Calculated properties

TaP (P-6m2, hexagonal) by DFT (PBE) → V/N 15.9 Å^3/atom
MgCo4O5 (I-4m2) by rigid-ion Morse (force field) → V/N 12.0 Å^3/atom
Os2Si3 (Pbcn, orthorhombic), (001) biaxial strain, ε = -1.5% by PET-MAD-S 1.6 (machine-learned potential) → V/N 13.8 Å^3/atom; vs observed: unstrained Os2Si3 (Pbcn): volume = 13.74 Å³/atom (diffraction)
MoCoB (Pnma), -0.5% biaxial strain in the (010) plane by PET-MAD-S 1.6 (machine-learned potential) → V/N 10.0 Å^3/atom; vs observed: unstrained MoCoB (Pnma): volume = 10.26 Å³/atom (diffraction)
W2O3Se3 (Cmm2), at 0.5 GPa by PBE+D3(BJ) → V/N 24.4 Å^3/atom
SiGe (P-6m2, hexagonal), (10-10) biaxial strain, ε = -1% by r2SCAN meta-GGA → V/N 21.0 Å^3/atom
Sr2TiSnO6 (I4/m), +0.8% uniaxial strain along [100] by DFT (PBEsol) → V/N 12.5 Å^3/atom
GeSi3 (R3m, rhombohedral), -1.2% axial strain in the [0001] direction by PET-OMat-S (machine-learned potential) → V/N 21.0 Å^3/atom
As2FeAlSe6 (R3m) by DFT (PBEsol) → V/N 24.8 Å^3/atom
SnGe (Pmma, orthorhombic) by GFN1-xTB (tight binding) → V/N 28.3 Å^3/atom
BaSrHf2O6 (Fm-3m) by r2SCAN meta-GGA → V/N 14.1 Å^3/atom
alpha-SnS by rev-vdW-DF2 → V/N 24.6 Å^3/atom; vs observed: volume = 24.54 Å³/atom (diffraction)
Ga2Se2Te (R3m, rhombohedral) by DFT-LDA → V/N 22.6 Å^3/atom; vs observed: Ga2Se2Te (I41md): volume = 28.26 Å³/atom (diffraction)
Nb3Co3GeSi2 (P-62m, hexagonal) by DFT (PBE) → V/N 13.8 Å^3/atom
Cd4ZnTe5 (Imm2), -3% biaxial strain in the (001) plane by CHGNet 0.3.0+D3(BJ) (machine-learned potential) → V/N 33.1 Å^3/atom
CoInSn2 (P-6m2, hexagonal) by DFT (PBEsol) → V/N 21.7 Å^3/atom
Ga2AlN3 (P3m1, trigonal), +2.4% axial strain in the [11-20] direction by PET-MAD-S 1.6+D3(BJ) (machine-learned potential) → V/N 11.1 Å^3/atom
wurtzite BeO (P63mc), +2.4% biaxial strain in the (0001) plane by SevenNet-l3i5+D3(BJ) (machine-learned potential) → V/N 7.1 Å^3/atom; vs observed: unstrained BeO (P63mc): volume = 6.90 Å³/atom (diffraction)
LaAuAl3 (I4mm, tetragonal) by BLYP → V/N 22.3 Å^3/atom
Mo3ZrS8 (P-6m2, hexagonal) by DFT-LDA → V/N 17.8 Å^3/atom
Hf3Si3N8 (R3) by DFT (PBE) → V/N 11.9 Å^3/atom
SnMgS2 (P4mm, tetragonal), at a pressure of 2 GPa by rev-vdW-DF2 → V/N 22.8 Å^3/atom
Rb2PNO6 (Pm, monoclinic) by AM05 → V/N 19.9 Å^3/atom
Ga4SeS3 (Pm, monoclinic) by PET-MAD-S 1.6 (machine-learned potential) (remark: doubtful: it relaxed to a cell whose proportions differ from the given one's by over 8%) → V/N 23.8 Å^3/atom